Calculated properties

Q: What does DFT-LDA give for Sc2InGa2N5 (scandium indium gallium nitride) [R-3m, #166]?
A: The volume is 10.5 Å³ per atom.

Q: What does DFT (PBEsol) give for YSc2AlN4 (yttrium scandium aluminum nitride) [I4/mmm, #139]?
A: The volume is 11.4 Å³ per atom.

Q: What does DFT (PBEsol) give for intermetallic Al2Co [I4/mmm, #139]?
A: The volume is 12.6 Å³ per atom.

Q: What does revTPSS give for rutile TiO2?
A: The volume is 10.6 Å³ per atom.
In experiments on it, the volume is 10.41 Å³/atom (diffraction).

Task: estimate the MACE-MPA-0 (machine-learned potential) result for In2AlAs2Bi [P3m1, #156] (at 3 GPa).
Answer: volume 28.8 Å³ per atom

Task: estimate the DFT (PBEsol) result for LaInN2 [P4/mmm].
Answer: volume 15.7 Å³ per atom

Q: What does r²SCAN+D3(BJ) give for Al4N3P [P-43m, #215]?
A: The volume is 12.5 Å³ per atom.

Task: estimate the MACE-MPA-0+D3(BJ) (machine-learned potential) result for tetragonal rutile SnO2 (+2% biaxial strain in the (001) plane).
Answer: volume 12.6 Å³ per atom
Measurements on unstrained SnO2 (P42/mnm) find a volume of 11.92 Å³/atom (diffraction).

Q: What does rSCAN give for K2SnF6 (potassium tin fluoride) [P-3m1, #164]?
A: The volume is 15.0 Å³ per atom.

Q: What does DFT (PBEsol) give for tetragonal rutile VO2 (no spin)?
A: The volume is 9.6 Å³ per atom.
Experimentally, VO2 (P42/mnm) has a volume of 9.77 Å³/atom (diffraction).

Task: estimate the DFT (PBEsol) result for Ta2C (tantalum carbide) [Pbcn, #60].
Answer: volume 13.6 Å³ per atom
Measurements on Ta2C (P-3m1) find a volume of 13.77 Å³/atom (293 K, diffraction).

Q: What does PET-MAD-S 1.6 (machine-learned potential) give for Os2Si3 (osmium silicide) [Pbcn, #60] (+1.5% biaxial strain in the (001) plane)?
A: The volume is 14.4 Å³ per atom.
When unstrained Os2Si3 (Pbcn) is measured, the volume is 13.74 Å³/atom (diffraction).

Q: What does DFT (PBEsol) give for RuPtNi2Ge4 [Pm] (+2.4% biaxial strain in the (001) plane)?
A: The volume is 14.7 Å³ per atom.

Q: What does rigid-ion Morse (force field) give for MnZrO3 (manganese zirconium oxide) [R-3, #148]?
A: The volume is 12.7 Å³ per atom.

Q: What does PET-OMat-S (machine-learned potential) give for GaAs (gallium arsenide) [P63/mmc, #194]?
A: The volume is 19.7 Å³ per atom.
In the lab, GaAs (F-43m) shows a volume of 22.59 Å³/atom (diffraction).

Task: estimate the MACE-MPA-0 (machine-learned potential) result for Ga2BAs3 [P3m1, #156].
Answer: volume 20.5 Å³ per atom

Task: estimate the MACE-MPA-0 (machine-learned potential) result for willemite-II Si3N4 (at 12 GPa).
Answer: volume 9.3 Å³ per atom
When Si3N4 (P63/m) at ambient pressure is measured, the volume is 10.39 Å³/atom (200 K, diffraction).

Task: estimate the PBE+D3(BJ) result for LiInF4 (lithium indium fluoride) [R-3m, #166].
Answer: volume 11.8 Å³ per atom
Experiment gives LiInF4 (Pbcn) a volume of 11.54 Å³/atom (diffraction).

Task: estimate the DFT (PBE) result for Sc3V2Si3 (scandium vanadium silicide) [P63/mcm, #193].
Answer: volume 16.4 Å³ per atom

Q: What does DFT-LDA give for Sc3AlO6 [R3]?
A: The volume is 10.4 Å³ per atom.

Task: estimate the MACE-MPA-0 (machine-learned potential) result for MoV3O8 (molybdenum vanadium oxide) [C2/m, #12].
Answer: volume 10.8 Å³ per atom

Q: What does DFT (PBE) give for MgZn3Te4 [P3m1]?
A: The volume is 30.7 Å³ per atom.

Q: What does r2SCAN meta-GGA give for stannite-type Cu2HgSiTe4?
A: The volume is 28.0 Å³ per atom.

Task: estimate the rSCAN result for CuAu-ordered InGaSb2 [P-4m2].
Answer: volume 32.1 Å³ per atom

Q: What does PET-OMat-S (machine-learned potential) give for SnSi3CGe3 [Pm, #6]?
A: The volume is 20.2 Å³ per atom.

Q: What does PBE+D3(BJ) give for TiS2 [P63mc]?
A: The volume is 18.5 Å³ per atom.
Experimentally, TiS2 (C2/m) has a volume of 39.12 Å³/atom (diffraction).

Task: estimate the r2SCAN meta-GGA result for AlN (aluminum nitride).
Answer: volume 10.4 Å³ per atom
In experiments on it, the volume is 10.43 Å³/atom (diffraction).

Task: estimate the PET-OMAD-S+D3(BJ) (machine-learned potential) result for GaAlNP [P3m1, #156] (+1% biaxial strain in the (0001) plane).
Answer: volume 14.8 Å³ per atom

Task: estimate the DFT (PBEsol) result for TaP (tantalum phosphide) [Fm-3m, #225].
Answer: volume 15.8 Å³ per atom

Q: What does MACE-MPA-0 (machine-learned potential) give for TiTaO4 (titanium tantalum oxide) [P-4m2, #115] (at 2.5 GPa)?
A: The volume is 10.4 Å³ per atom.

Task: estimate the PBE+D3 result for Janus SnSSe [P3m1] (-0.8% biaxial strain in the (0001) plane).
Answer: volume 24.5 Å³ per atom

Task: estimate the DFT (PBE) result for Ga3AlN4 [Cm].
Answer: volume 11.5 Å³ per atom